Calculated properties

| crystal | symmetry | experimental value | theory | remark | average volume per atom [Å^3/atom] |
|---|---|---|---|---|---|
| TiHf6Zr2 | No. 38 | - | AM05 | - | 21.1 |
| YbZnSn | No. 186 | volume = 23.32 Å³/atom (diffraction) | GGA-PBEsol | - | 21.9 |
| PtNi2Cu3 | No. 6 | - | MACE-MPA-0 (machine-learned potential) | - | 12.4 |
| tantalum(IV) selenide | No. 64 | TaSe2 (P63/mmc): volume = 21.58 Å³/atom (diffraction) | r2SCAN+D3(BJ) | - | 22.2 |
| YTiO3 | No. 161 | YTiO3 (Pnma): volume = 11.47 Å³/atom (127 K, diffraction) | HSE06 hybrid DFT | - | 11.9 |
| ZnAuAg3 | No. 8 | - | r2SCAN meta-GGA | - | 16.7 |
| Ba2LaFeO6 | No. 225 | - | WC | not the ground state | 14.6 |
| Bi2In2STe5 | No. 10 | - | r2SCAN+D3(BJ) | - | 31.6 |
| Ti2Ru4SnGe | No. 123 | - | PET-MAD-S 1.6 (machine-learned potential) | - | 14.6 |
| Y7Pd2Se2 | No. 44 | - | r2SCAN meta-GGA | - | 25.7 |
| RbNbAsO5Cl | No. 129 | - | MACE-MPA-0 (machine-learned potential) | - | 20.4 |
| Ba2AgO4 | I4/mmm | - | GGA-PBEsol | - | 15.7 |